## rhombohedral Sn₂TiTe₆ [R3̄, #148]
LDA results
N(E) within ~0.2 eV of EF: 0.768 states/eV per atom

## cubic AlNiCoNb [F4̄3m, #216]
PBEsol+SOC results
N(E) within ~0.2 eV of EF: 1.012 states/eV per atom
largest local magnetic moment (spin contribution): 0.453 μB
maximum absolute local orbital moment: 0.023 μB

## tetragonal PdUAs₂ [P4/nmm, #129]
SCAN+rVV10 results
N(E) within ~0.2 eV of EF: 1.763 states/eV per atom
spin polarization around the Fermi energy: 88.80 %
largest local magnetic moment (spin contribution): 1.709 μB
experiment: ordered moment = 1.69 μB (for U, 8.7 K, neutron diffraction)

## hexagonal PdFeS₂ [P6̄m2, #187], [0001] axis strained uniaxially by -2%
r2SCAN results
N(E) within ~0.2 eV of EF: 0.519 states/eV per atom
average Fermi velocity: 3.956 10⁵ m/s
spin polarization around the Fermi energy: 28.83 %
largest local magnetic moment (spin contribution): 2.548 μB

## hexagonal arsenic monosulfide [P6₃mc, #186]
rev-vdW-DF2 results
remark: doubtful
N(E) within ~0.2 eV of EF: 0.822 states/eV per atom

## orthorhombic AlWO₄ [Cmmm, #65], -0.75% equibiaxial strain in (001)
PBEsol results
N(E) within ~0.2 eV of EF: 0.216 states/eV per atom
strain-induced change in total energy: 1.778 meV/atom
average in-plane stress (tensile positive): -3.893 GPa

## monoclinic NiPt₂Ru₃ [C2/m, #12]
HSE06 results
N(E) within ~0.2 eV of EF: 0.870 states/eV per atom

## tetragonal CoMoTiZr [P4mm, #99]
TASK results
N(E) within ~0.2 eV of EF: 0.732 states/eV per atom
average Fermi velocity: 3.887 10⁵ m/s
spin polarization around the Fermi energy: -6.18 %
largest local magnetic moment (spin contribution): 1.257 μB

## trigonal TaNbSi₃C₅ [P3m1, #156]
PBEsol results
N(E) within ~0.2 eV of EF: 0.384 states/eV per atom

## tetragonal PbGe₉ [I4̄m2, #119], +1% equibiaxial strain in (100)
optPBE-vdW results
N(E) within ~0.2 eV of EF: 0.095 states/eV per atom

## La2ScAg [I4/mmm]
r2SCAN results
N(E) within ~0.2 eV of EF: 1.068 states/eV per atom

## trigonal Sn₂Zn₂SrBa [P3̄m1, #164], -1.6% equibiaxial strain in (0001)
rMS-RPBEl results
N(E) within ~0.2 eV of EF: 0.291 states/eV per atom

## Pt7AlGe2 [I4/mmm]
LDA results
N(E) within ~0.2 eV of EF: 0.434 states/eV per atom

## double perovskite barium ferromolybdate
mBEEF results
N(E) within ~0.2 eV of EF: 0.197 states/eV per atom
spin polarization around the Fermi energy: -100 %
largest local magnetic moment (spin contribution): 3.886 μB
experiment: ordered moment = 4.1 μB (for Fe, 10 K, neutron powder diffraction)

## rhombohedral Fe₃Zn₂Ge [R3̄m, #166], ↑↑ spin arrangement
LDA results
N(E) within ~0.2 eV of EF: 0.845 states/eV per atom
spin polarization around the Fermi energy: -56.82 %
largest local magnetic moment (spin contribution): 1.903 μB

## tetragonal AlCr₄ [I4/m, #87]
LAK results
N(E) within ~0.2 eV of EF: 0.597 states/eV per atom

## orthorhombic PtTiSi₂ [Pmmm, #47], [010] axis strained uniaxially by -3%
LAK results
N(E) within ~0.2 eV of EF: 0.521 states/eV per atom
average Fermi velocity: 5.290 10⁵ m/s
strain-induced change in total energy: 1.984 meV/atom
uniaxial stress σ (positive in tension): -1.736 GPa

## monoclinic TlPdSe [C2/m, #12]
optB86b-vdW results
N(E) within ~0.2 eV of EF: 0.159 states/eV per atom

## BaNiCu2 [R3m], +2% biaxial strain in the (0001) plane
LAK results
N(E) within ~0.2 eV of EF: 0.547 states/eV per atom
average Fermi velocity: 5.196 10⁵ m/s

## tetragonal Fe₃MnHf₄ [P4/mmm, #123]
PBEsol results
N(E) within ~0.2 eV of EF: 0.616 states/eV per atom
largest local magnetic moment (spin contribution): 0.000 μB

## tetragonal InRh₂Pu₂ [P4/mbm, #127]
HSE06 results
N(E) within ~0.2 eV of EF: 0.362 states/eV per atom
spin polarization around the Fermi energy: -2.56 %
largest local magnetic moment (spin contribution): 4.679 μB

## Ce3Co2Zn2 [C2/m], at 9 GPa
SOGGA results
N(E) within ~0.2 eV of EF: 1.407 states/eV per atom

## HfNb2Cu [P4/mmm]
r2SCAN results
N(E) within ~0.2 eV of EF: 0.826 states/eV per atom

## tetragonal Zr₄NiN₅ [I4/m, #87]
optB88-vdW results
N(E) within ~0.2 eV of EF: 0.455 states/eV per atom
spin polarization around the Fermi energy: -43.16 %
largest local magnetic moment (spin contribution): 1.046 μB